monoclinic AgAuTe4 (P2/c, monoclinic) by PET-MAD-S 1.6 (machine-learned potential) -> volume 29 Å³ per atom [measured: volume 27.76 Å³/atom (diffraction)]
cubic ordered Al0.75Ga0.25P (P-43m, cubic), biaxially strained by -1.6% in the (111) plane by HSE06@PBE -> calculated band gap 2.2 eV
rhombohedral ordered Mg0.5Zn0.5GeO3 (R3, rhombohedral), 6 GPa by PBEsol -> volume 10 Å³ per atom
monoclinic O6Si2Sn (C2, monoclinic) by WC -> formation energy -2.3 eV per atom
tetragonal ordered Hf0.75Ti0.25O2 (P-42m, tetragonal), in the Hf3ZrO8 lattice by PBEsol -> mean electron effective mass 2.25 electron masses
orthorhombic BN (boron nitride) (Fmm2, orthorhombic) by r²SCAN+rVV10 -> calculated band gap 3.9 eV [measured: BN (phase not stated): band gap 6.4 eV (300 K, indirect)]
MnFe (P4/mmm), +2.4% uniaxial strain along [001], other dimensions held by MEAM (force field) -> energy relative to the unstrained cell 3.932 meV/atom, uniaxial stress, positive in tension 4.267 GPa
tetragonal InPS4 (I-4, tetragonal) by LDA -> mean electron effective mass 0.41 electron masses
trigonal ordered In0.5Ga0.5N (P3m1, trigonal), biaxially strained by -1% in the (0001) plane by GFN1-xTB (tight binding) -> energy relative to the unstrained cell 1.468 meV/atom, mean in-plane stress, positive in tension -1.633 GPa
Sb2SSeI2, sheet, -1.5% biaxial strain in its plane by PBE+D3(BJ) -> calculated band gap 1.7 eV
hexagonal AlS (aluminum monosulfide) (P63mc, hexagonal) by LDA -> mean electron effective mass 0.55 electron masses
orthorhombic RhRu7 (Amm2, orthorhombic), +2.4% shear, axes [001] and [100] by r2SCAN -> mean distance to the nearest neighbour 2.632 Å, shortest distance from Rh to its first shell of neighbours 2.661 Å, longest distance from Rh to its first shell of neighbours 2.750 Å
tetragonal FeGa2Te4 (P-42m, tetragonal), biaxially strained by -1% in the (001) plane by PBE -> density of states within about 0.4 eV of the Fermi level 0.395 states/eV per atom, largest spin moment on one atom 3.050 μB, energy relative to the unstrained cell 1.098 meV/atom, mean in-plane stress, positive in tension -0.530 GPa
Mg2CdHgTe4 (Cm), +1% biaxial strain in the (010) plane by PBE -> volume 36 Å³ per atom
monoclinic AlGaNP (Cm, monoclinic), biaxially strained by +0.8% in the (001) plane by PBEsol -> volume 15 Å³ per atom
Ru3IrO8 (Cmmm) by r2SCAN -> formation energy -1.2 eV per atom